First-principles data

[DFT (PBEsol)] Mg3La3Pt2Pd (P-62m), (10-10) surface, 13.2 Å film: calculated band gap = 0.00 eV
[hybrid DFT (HSE06)] ordered Ga₀.₅Al₀.₅N(010) surface (Pna2₁), d_slab = 12.6 Å: calculated band gap = 3.81 eV
[DFT (r2SCAN)] VHfTaO₆(100) surface (P4₂nm), d_slab = 7.1 Å: calculated band gap = 0.48 eV
[HISS] Cs₅F₄Cl(100) surface (C2/m), d_slab = 12.5 Å: calculated band gap = 5.45 eV
[hybrid DFT (HSE06)] KNa₂P(110) surface (Fm3̄m), d_slab = 10.1 Å: calculated band gap = 0.70 eV
[hybrid DFT (HSE06)] Zr₄MnRh₃(110) surface (P4/mmm), d_slab = 6.8 Å: calculated band gap = 0.00 eV
[hybrid DFT (HSE06)] Cu4CdHgSn2Te8 (Amm2): calculated band gap = 0.42 eV
[HSE12] Ge2SSe (P21/c): calculated band gap = 1.60 eV [measured: Ge2SSe (alloy, Pnma): band gap 1.28 eV (optical absorption)]
[HISS] Ti₂VCN₂(110) surface (I4/mmm), d_slab = 8.3 Å: calculated band gap = 0.00 eV
[HISS] Mg₂Sc₂Pt₃ (R3̄m): calculated band gap = 0.00 eV
[hybrid DFT (HSE06)] TaNb₆Co₆ (R3̄m): calculated band gap = 0.00 eV
[MS-B86bl] MnNiCu₂ (I4̄m2): calculated band gap = 0.00 eV
[DFT-LDA] SiBiTe₃ (R3̄): calculated band gap = 0.70 eV [measured: band gap 0.25 eV (infrared absorption edge)]
[DFT (PBEsol)] TlCl (Fm3̄m): calculated band gap = 2.08 eV [measured: TlCl (Pm-3m): band gap 3.22 eV (indirect)]
[DFT-LDA] Y4ScAs5 (I4/m), (001) surface, 8.5 Å film: calculated band gap = 0.00 eV
[DFT (r2SCAN)] WPt4Cu3 (I4/mmm): calculated band gap = 0.00 eV